Formula; Symmetry; Case; Method; Remark; Result; lab value
Al1 S1 Te1; Cmcm, orthorhombic; external pressure of 4.5 GPa; rMGGAC; -; electronic density of states near the Fermi level (within about 0.2 eV) 0.183 states/eV per atom; -
Au1 Co1 In3; P3m1, trigonal; external pressure of 6 GPa; DFT-r2SCAN; -; "phonon-limited basal-plane resistivity at 300 K 7.438 micro-ohm cm; c-axis electron-phonon resistivity at 300 K 15.14 micro-ohm cm; λ_e-ph 0.139; electronic mean free path at T = 300 K 22.05 nm"; -
Hg2 Mg1 Pb1 Te4; I-4, tetragonal; -; DFT-HSE06; -; theoretical direct gap E_g,dir 1.873 eV; -
Lu3TlC; Pm-3m; -; DFT (LDA); -; theoretical energy band gap 0.0 eV; -
Au1 Hf1 Sn1; F-43m, cubic; -; vdW-DF3-opt1; -; formation energy from the elements -0.3 eV per atom; -
Al1 C1 In1 Ti2; P4/mmm, tetragonal; -; rMS-RPBEl; -; formation energy from the elements -0.4 eV per atom; -
ordered TlCd0.5Zn0.5F3; P4/mmm, tetragonal; -; DFT-PBEsol; doubtful; direction-averaged hole mass m_h (harmonic mean) 0.890 m0; -
NiAs-type AlAs; P6_3/mmc, hexagonal; +2% [0001] uniaxial strain, lateral dimensions fixed; DFT-HSE06; without LO-TO splitting; highest optical phonon frequency at Γ 384 cm^-1; unstrained AlAs (zinc blende, F-43m): highest zone-centre phonon 363 cm⁻¹ (Raman)
Li; Im-3m, cubic; ε_[001] = -1.2%, uniaxial; DFT-PBEsol; -; cell volume per atom 20 Å³/atom; unstrained Li (Im-3m): volume 21.63 Å³/atom (293 K, diffraction)
As3 Mg1 O6 Rb1; R3, rhombohedral; -; MACE-MPA-0 (machine-learned potential); -; formation energy from the elements -1.6 eV per atom; -
ordered Mg0.375Hg0.625S0.75Se0.25; P3m1, trigonal; -; HISS; -; "theoretical direct gap E_g,dir 0.918 eV; direction-averaged hole mass m_h (harmonic mean) 0.309 m0"; -
Cd3S2Se; Imm2; -; GW (G0W0 from HSE06); -; theoretical energy band gap 2.2 eV; -
Br4 K1 Rb2 Tl1; P2/m, monoclinic; -; DFT-PBEsol; -; Debye temperature (elastic) 133.3 K; -
Mo1 Se2 Ta1 Te2; P3m1, trigonal; under biaxial strain of +1.6% in the (0001) plane, other dimensions fixed; rVV10; without LO-TO splitting; highest optical phonon frequency at Γ 284 cm^-1; -
B2 N1 P1; P-4m2, tetragonal; -; PET-OMAD-S (machine-learned potential); without LO-TO splitting; highest optical phonon frequency at Γ 910 cm^-1; -
B1 Hg2 Li1 Se4; I-4, tetragonal; (001)-plane biaxial strain: +1.5%; DFT-r2SCAN; -; cell volume per atom 23 Å³/atom; -